DFT results

Q: What does PBEsol on r²SCAN+rVV10 geometries give for a free-standing (001) film of 6 cation layers cut from tetragonal (P42/nmc) ZrO2 (indexed on a 3.6 × 3.6 × 5.2 Å cell, with 1 HF taken up on each face per 26 Å² cell) (remark: not checked against measurements; the film left that phase as it relaxed, and what it became depends on the search; sensitive to the arrangement of H)?
A: The absolute vacuum-level difference between the two surfaces is 0.00 eV.

Q: What does PBEsol ΔSCF on r²SCAN+rVV10 geometries give for a C atom (in C2H4; bonded to 2 H and C, and to Si of the surface) of reacted C2H4 (inserted into a surface Si-O bond) on amorphous SiO2 with 4.1 OH per nm² (coverage 0.69 per nm²) (remark: its lab check passed, but had no case like this; one small patch, and a learned potential made the glass; the surface is metastable, as it has a lower form; other products may be lower)?
A: The C 1s core-level binding energy (CLBE, from the surface's pre-adsorption vacuum level, aligned to one measured peak) is 290.45 eV.

Q: What does CCSD(T)//ωB97X-D3(BJ) give for the gas-phase dissociation CrO2Me2 → CrO2Me + CH3 (remark: not checked against measurements; some of this molecule's thresholds have a large triples correction)?
A: The bond dissociation energy D_0 is 2.58 eV.

Task: estimate the PBEsol result for Tl (Fm-3m) (relaxed using the r2SCAN functional) (remark: the lattice has imaginary phonons at 295 K in one or more functionals).
Answer: ρ₀λ figure of merit in the constant-mean-free-path approximation 8.08 ×10⁻¹⁶ Ω m²

Task: estimate the ωB97M-V/SMD//B3LYP-D4 result for the intermediate in the aqueous cleavage of the Si-N bond of Si(NH2)3-NHSiH3 (a cluster model of silicon nitride) by water (helped by NH3) (3 further explicit waters, etchant at 1 mol/L, associative path; at this point: adduct).
Answer: Wiberg bond index of the Si–N bond to the leaving group 0.71, IAO charge on the central Si atom 1.70 e, partial charge on the leaving nitrogen from intrinsic atomic orbital analysis -1.18 e and Si-O WBO (newly formed bond) 0.46

Q: What does B2GP-PLYP-D3(BJ)//ωB97X-D3(BJ) give for the reaction NbFCl4(g) + e⁻ → NbFCl3⁺(g) + Cl(g) + 2e⁻ (remark: not checked against measurements)?
A: The thermochemical threshold at 0 K is 10.93 eV.

Q: What does ωB97M-V//r²SCAN+rVV10 give for H2 on 2×1-reconstructed Si0.5Ge0.5(100) with both atoms of each dimer capped by one H (undissociated, 0.82 molecules/nm²) (remark: not checked against measurements; has an imaginary mode, so may not be a minimum; one random arrangement of the alloy)?
A: The adsorption energy (negative if bound) is -0.09 eV.

Q: What does rev-vdW-DF2//r²SCAN+rVV10 give for gaseous InFI2 (remark: only r2SCAN+rVV10 has a lab check's verdict)?
A: The dimerisation energy per dimer, negative if bound is -1.69 eV.

Q: What does B2GP-PLYP-D3(BJ)//ωB97X-D3(BJ) give for the gas-phase ion-pair formation e⁻ + tBuNH2 → (CH3)2CNH2⁺ + CH3⁻ + e⁻ (parent molecule: tert-butylamine) (remark: not checked against measurements)?
A: The thermochemical threshold at 0 K is 8.61 eV.

Q: What does r2SCAN give for 4 atomic planes of cubic (rock-salt) ZrN(001) sandwiched between two fcc Cu(111) electrodes (bottom to top, 15:8:15 surface-cell matching, strain up to 1.7%, close-packed rows parallel, leads aligned) (remark: an idealized interface)?
A: The upper-interface interlayer spacing, ZrN–Cu is 2.69 Å, the minimum N-Cu distance at the interface between the ZrN and the upper Cu is 2.56 Å and the minimum Zr-Cu distance at the interface between the ZrN and the upper Cu is 2.70 Å.

Q: What does CCSD(T) with measured sublimation enthalpies give for the net reaction MoBr4(gas) + 4 SiH(CH3)3(gas) → Mo(solid) + 4 SiBr(CH3)3(gas) + 2 H2(gas)?
A: The change in enthalpy on reaction, ΔH, at 298 K is -4.22 eV.

Task: estimate the rev-vdW-DF2 result for the reaction AlH(N(CH3)2)* → Al(N(CH3)2)* + H* on Al-terminated θ-CuAl2(001) (remark: this method puts whole depositions too far uphill).
Answer: reaction energy E_rxn, non-interacting separate adsorbates 0.46 eV

Task: estimate the LAK on r²SCAN geometries result for an O atom (bonded to 2 In and 1 Ga; 3.42 Å from the defect) at an O vacancy (charge 0; the missing O was bonded to 1 In, 1 Ga and 1 Zn; nearest metals Ga at 1.6 Å, In at 2.4 Å, Zn at 2.5 Å, Zn at 2.8 Å and In at 3.0 Å) in amorphous InGaZnO4 (cooled at 270 K/ps) (remark: such values missed their lab check; a learned potential made the glass; it may ionize in a larger cell).
Answer: ¹⁷O QCC (C_Q) 5.04 MHz

Q: What does r²SCAN ΔSCF on r²SCAN+rVV10 geometries give for a surface Al atom (bonded to 3 N, and to O of the adsorbate; 0.1 Å below the adsorbate-free surface's top heavy atom) beside intact adsorbed iPrOH on bare AlN(10-10) surface (coverage = 1.08/nm2) (remark: its lab check passed, but had no case like this; its calibration, in a metal, may not carry over; at best metastable, as a reacted form is lower)?
A: The Al 2p3/2 core-level binding energy (CLBE, from the surface's pre-adsorption vacuum level, aligned to one measured peak) is 78.12 eV.

Task: estimate the r²SCAN+rVV10 result for the band of the bend of OH bonded to three Zn (the higher in wavenumber of 2 such; 4 modes per cell) on hydroxylated (10-10) facet of hexagonal wurtzite ZnO holding 3.0 H2O molecules per nm² alongside 3.0 terminal and 3.0 bridging OH groups per nm² (A_cell = 1.3 nm²) (remark: not checked against measurements).
Answer: out-of-plane IR intensity per cell 8.7 km/mol

Q: What does a collision-limit estimate on PBE0-D3(BJ) give for the gas-phase reaction SiCl3(OiPr) → SiCl2(OiPr) + Cl (remark: not checked against measurements)?
A: The upper-limit estimate of log10(k∞ / s⁻¹) at T = 200 °C is -32.9, the upper-limit estimate of log10(k∞ / s⁻¹) at T = 300 °C is -24.1 and the upper-limit estimate of log10(k∞ / s⁻¹) at T = 400 °C is -17.9.

Q: What does ωB97M-V/SMD//B3LYP-D4 with 12 explicit outer waters give for [TiO(H2O)5]²⁺(aq) + C2H4O2(aq) ⇌ [TiO(C2H4O2)(H2O)4]²⁺(aq) + H2O (ligand, in any protonation state: acetate) (remark: not checked against measurements, and ωB97M-V/SMD's mean absolute error on binding constants is 1.8 log units)?
A: The log_10 K (25 °C) is -0.6 and the standard molar Gibbs energy of reaction at 25 °C is 3.7 kJ/mol.

Q: What does r²SCAN-D4//ωB97X-D3(BJ) give for the gas-phase dissociative ionization e⁻ + ZnMe(SH) → Zn(SH) + CH3⁺ + 2 e⁻ (remark: not checked against measurements)?
A: The thermochemical threshold at 0 K is 13.08 eV.

Q: What does harmonic transition-state theory on rev-vdW-DF2 give for dissociation of adsorbed SiF3N(CH3)2 into adsorbed SiF2N(CH3)2 and an adsorbed F atom on Si-terminated PtSi(011) (axes b < a < c) (remark: this method missed its lab check on barriers)?
A: The log₁₀ of the forward rate constant kf (s⁻¹) at 200 °C is 8.1, the log₁₀ of the forward rate constant kf (s⁻¹) at 300 °C is 8.8, the log₁₀ of the forward rate constant kf (s⁻¹) at 400 °C is 9.4, the log10 of the reverse rate constant in s⁻¹ at 300 °C, per site at unit coverages is -1.2 and the log10 of the reaction probability per gas-surface collision at 300 °C is -2.9.

Task: estimate the one-shot HSE06 on r²SCAN+rVV10 orbitals and geometries result for a free-standing (101) slab of polar orthorhombic (Pca21) HfO2 with 7 cation layers (polar axis along c, clean surfaces) (remark: not checked against measurements).
Answer: polymorph energy of the bulk from which the slab was cut, measured from the monoclinic (P21/c) bulk 71.9 meV per cation

Task: estimate the ωB97M-V//ωB97X-D3(BJ) result for gaseous LuO (name: lutetium monoxide).
Answer: weight of Lu-centered 6s orbitals in the vertical-ionization hole orbital 85 %, share of the vertical-ionization hole orbital not accounted for by the isolated atoms' occupied shells 9 % and RMS radius of the orbital vacated by vertical ionization 2.1 Å

Task: estimate the r²SCAN+rVV10 result for an unsupported 8-cation-layer slab model of the (01-12) surface of α-Al2O3 (corundum, R-3c) (indexing cell 4.8 Å × 4.8 Å × 13.0 Å, H2O uptake of 3 per 24 Å² per side) (remark: not checked against measurements).
Answer: average surface M–O_3c bond length 1.86 Å, mean Bader charge qB of μ_3-O at the surface -1.64 e, average surface M–O_4c bond length 1.92 Å, mean Bader charge qB of μ_4-O at the surface -1.68 e, ⟨M–OH⟩ bond length for surface OH on 1 metal center 1.85 Å and mean Bader charge qB of surface OH ligands bound to 1 metal centre -0.78 e

Q: What does scalar-relativistic r²SCAN give for the manganese–lanthanum neutral-atom pair in isolation (lowest electronic state found, relative to the separated-atom limit) (remark: not checked against measurements; r2SCAN's free La atom has a configuration that isn't the lowest in CCSD(T))?
A: The interaction potential at an internuclear distance of 1.6 Å is 4.372 eV, the interaction potential at an internuclear distance of 1.8 Å is -0.120 eV and the interaction potential at an internuclear distance of 2 Å is -1.196 eV.

Measurements on NbS (P-6m2) find a = 3.35, c = 3.2 Å (diffraction).
Q: What does RPBE give for NbS (P-6m2)?
A: The a is 3.323 Å and the c-axis lattice parameter is 3.336 Å.

Q: What does r2SCAN give for antipolar orthorhombic ZrO2 (space group Pbca) in which cerium substitutes for 6.25% of the cations by filling consecutive cation layers one at a time (layers normal to b of the polar phase) (Zr30Ce2O64 supercell, zero stress) (remark: not checked against measurements)?
A: The calculated bandgap energy (counting any defect levels) is 2.5 eV.

Q: What does HSE06 on r²SCAN geometries give for arsenic on the nitrogen sublattice at a threading edge dislocation with b = 1/3⟨11-20⟩ in GaN (P63mc) (Burgers vector 1/3⟨11-20⟩, line along [0001], glide plane (1-100), core structure: 5/7 ring, one defect per 10.4 Å of line) (remark: the same calculation in r2SCAN missed its lab check in Si)?
A: The defect–dislocation binding energy at EF = EV + 1.6 eV, positive for attraction is 3.24 eV and the defect–dislocation binding energy at EF = EV + 2.8 eV, positive for attraction is 2.63 eV.

Q: What does ωB97M-V/SMD//B3LYP-D4 give for the second intermediate in the aqueous cleavage of the Sn-O bond of Sn(OH)3-OGa(OH)2(H2O) (a cluster model of an oxide of In, Ga, Zn or Sn, such as IGZO or ITO) by oxalic acid (3 further explicit waters, etchant at 1 mol/L, a path on which the metal first binds the new group; at this point: with the bond whole and a new group other than water on the metal)?
A: The Wiberg bond index of the Sn–O bond to the leaving group is 0.42, the IAO charge on the central Sn atom is 1.98 e and the partial charge on the leaving oxygen from intrinsic atomic orbital analysis is -0.84 e.

Task: estimate the transition-state theory on rev-vdW-DF2//r²SCAN+rVV10 result for the reaction Ru(EtCp)2 → C14H17Ru* + H* (by C-H scission; Ru(EtCp)2 = bis(ethylcyclopentadienyl)ruthenium) at a full inhibitor layer of aniline (bound by aniline + OH* → C6H6N* + H2O; 3.6 per nm²) on wurtzite-type CoO(0001) surface with a bridging OH coverage of 5.7 nm⁻² (model of the native oxide of Co) (1.40 nm² supercell, gas pressure 10 Pa) (remark: not checked against measurements; an unconfirmed saddle; this method nearly closes the oxide's gap; with estimated vibrations).
Answer: Arrhenius Ea of the reaction from the adsorbed state at 250 °C 1.54 eV, log10(k/s⁻¹) from the adsorbed state at 250 °C -1.6 and log10 of the forward rate per site in s⁻¹ at 250 °C, ignoring the reverse reaction -10.9

Task: estimate the B3LYP-D4/C-PCM result for the second transition state in the aqueous cleavage of the Y-O bond of YCl2(H2O)-OY(OH)2(H2O) (a cluster model of Y2O3) by HF with H3O⁺ (3 further explicit waters, etchant at 1 mol/L, its parts already together, a path on which the metal first binds the new group; at this point: Y-O breaks).
Answer: internuclear distance of the scissile Y–O bond to the leaving group 3.232 Å and modulus of the imaginary frequency ωi 99 cm^-1

Q: What does r²SCAN-D4/SMD//B3LYP-D4 give for OH⁻-induced splitting of GeH(SiH3)(OH)-SiH3 (SiGe model cluster) at its Ge–Si bond under aqueous conditions (3 added explicit waters, c(etchant) = 1 mol/L, along the associative path) (remark: this method missed its lab check)?
A: The relative Gibbs energy of the pre-reactive complex (25 °C, separated reactants as zero) is 3.5 kJ/mol, the G(TS1) − G(separated reactants) for Ge–O bond formation with H transfer at 25 °C is 30.2 kJ/mol, the G(first intermediate, adduct) − G(separated reactants) at 25 °C is 30.2 kJ/mol, the G_rel(TS2) at 25 °C (Ge–Si bond rupture, isolated reactants = 0) is 83.0 kJ/mol, the ΔG of the second intermediate vs. separated reactants (bond broken, new group bound to the center, 25 °C) is 75.8 kJ/mol and the ΔG‡ for H transfer via TS3 measured from the separated reactants at 25 °C is 71.8 kJ/mol.

Task: estimate the r²SCAN with HSE06 band edges result for Ti on Mg's site in MgO (Fm-3m) (remark: less sure for a partly filled d or f shell; the host's gap may be too narrow; this method missed its lab check).
Answer: double donor level (+2/+1) above Ev 3.40 eV, double donor level (+2/+1) below Ec 3.14 eV, donor level (+1/0) above Ev 5.00 eV and donor ionization energy (+1/0) 1.54 eV

Q: What does B2GP-PLYP-D3(BJ)//ωB97X-D3(BJ) give for the gas-phase dissociative electron attachment e⁻ + Sn(NMe2)2 → Sn(NMe2) + NMe2⁻ (remark: not checked against measurements)?
A: The thermochemical threshold at 0 K is 2.11 eV.